At the r2SCAN level, Rh$_3$Ni$_2$La [P6/mmm] shows a heat of formation of -0.36 eV per atom.

According to PBEsol, the (221) SnGa$_3$Ag$_4$Sc$_8$ surface [Pm-3m] has a γ$_{surf}$ of 1.43 J/m².

According to r2SCAN, the (11-22) GaNb$_3$Si$_5$ surface [P3$_1$21] has a γ$_{surf}$ of 2.26 J/m².

According to r2SCAN+rVV10, TaRb$_3$Te$_4$ [I-43m] has a V/N of 41.6 Å^3/atom.

According to r2SCAN+rVV10, InNb$_8$Ta$_8$Se$_6$S [Pmm2] has an incompressibility of 104 GPa.

According to r2SCAN, KBa7Hf8N16 [P4mm] has a magnetization M of 0.00 Bohr magnetons per atom.

According to r2SCAN, the (131) alpha-V$_2$Zn$_3$O$_8$ surface has a γ$_{surf}$ of 0.69 J/m².

Experiment gives AlAs (F-43m) a smallest direct gap of 2.9 eV (zinc blende, photoresponse of surface barrier contact) and a density of 3.76 g/cm³ (zincblende, calculated from lattice parameter). According to HSE06, zinc-blende AlAs [F-43m] has a calculated E$_g$^dir of 2.85 eV, a theoretical density of 3.69 g/cm3 and an energy relative to the most stable decomposition products of -615 meV/atom.

At the r2SCAN level, Ta$_5$W$_{17}$GeBi [I4mm] shows a theoretical density of 17.43 g/cm3, an energy relative to the most stable decomposition products of 83 meV/atom, an E$_{coh}$ of 7.58 eV per atom and a DOS at the Fermi level of 0.38 per eV per atom.

According to HSE06, a neutral missing Se atom (v$_{\mathrm{Se}}$) in AgSr$_4$LiAs$_2$Se$_2$ [Pmmn] (at the Se-rich extreme) has a defect formation energy of 4.81 eV.

At the r2SCAN+rVV10 level, ReSb$_5$O$_{28}$S$_4$ [P1] shows a theoretical density of 4.94 g/cm3, an energy relative to the most stable decomposition products of 18 meV/atom and an E$_{coh}$ of 4.41 eV per atom.

At the PBEsol level, AlCoLa [C2/m] shows a calculated energy gap of 0.00 eV.

At the HSE06 level, CsLaMgTe2S [Cmc21, orthorhombic] shows a magnetization M of 0.00 Bohr magnetons per atom.

At the r2SCAN+rVV10 level, RbSrAuTe [P4/mmm] shows a V/N of 38.2 Å^3/atom.

At the r2SCAN+rVV10 level, GaRhMg$_2$ [P6$_3$/mmc] shows a theoretical density of 5.30 g/cm3, an energy relative to the most stable decomposition products of 15 meV/atom, an E$_{coh}$ of 3.59 eV per atom and a DOS at the Fermi level of 0.57 per eV per atom.

According to PBEsol, Al$_2$Pd$_2$IrSb [P4/nmm] has a V/N of 16.3 Å^3/atom.